Task: estimate the rev-vdW-DF2 result for NbCrSe<sub>4</sub> [Pmn2<sub>1</sub>].
Answer: ΔE<sub>f</sub> -0.6 eV atom⁻¹

Task: estimate the rev-vdW-DF2 result for a sheet of I-Cu2WS4 [I-42m] (1 layer).
Answer: ΔE<sub>f</sub> -0.5 eV atom⁻¹

Task: estimate the revPBE result for a 2D sheet of Zr<sub>2</sub>SnHfO<sub>8</sub> (remark: doubtful: it includes the strain energy of another functional's geometry).
Answer: ΔE<sub>f</sub> -2.6 eV atom⁻¹

Task: estimate the PBE result for Ge5Si3C2 [Cm].
Answer: ΔE<sub>f</sub> 0.3 eV atom⁻¹

Q: What does MACE-MPA-0 (machine-learned potential) give for AlGa<sub>2</sub>ScN<sub>4</sub> [P2/m]?
A: The ΔE<sub>f</sub> is -0.8 eV atom⁻¹.

Task: estimate the PBEsol result for pyrite-type PtAs<sub>2</sub>.
Answer: ΔE<sub>f</sub> -0.5 eV atom⁻¹
When it is measured, the formation enthalpy is -176 kJ/mol (give or take 0.051, at 298 K, from decomposition pressures by torsion effusion).

Q: What does r²SCAN give for Sn<sub>2</sub>Si<sub>3</sub>C<sub>5</sub> [P3m1] (remark: doubtful: it includes the strain energy of another functional's geometry)?
A: The ΔE<sub>f</sub> is 0.3 eV atom⁻¹.

Q: What does LDA give for wurtzite ZnSe [P63mc] (remark: doubtful: it includes the strain energy of another functional's geometry)?
A: The ΔE<sub>f</sub> is -0.7 eV atom⁻¹.
In the lab, ZnSe (α, F-43m) shows a formation enthalpy of -164.5 kJ/mol, or -0.8525 eV/atom (298.15 K, vapour pressure).

Q: What does PBE give for Li8Ge2SO7 [Pm]?
A: The ΔE<sub>f</sub> is -1.8 eV atom⁻¹.

Q: What does PBE give for Ti<sub>2</sub>ZrHf<sub>3</sub>N<sub>6</sub> [Pm] (remark: doubtful: it includes the strain energy of another functional's geometry)?
A: The ΔE<sub>f</sub> is -1.7 eV atom⁻¹.

Q: What does PET-MAD-S 1.6 (machine-learned potential) give for NbTa<sub>3</sub>P<sub>4</sub> [C2]?
A: The ΔE<sub>f</sub> is -1.0 eV atom⁻¹.

Q: What does PBE+D3(BJ) give for ZnMg<sub>2</sub>O<sub>3</sub> [Immm] (remark: doubtful: it includes the strain energy of another functional's geometry)?
A: The ΔE<sub>f</sub> is -2.3 eV atom⁻¹.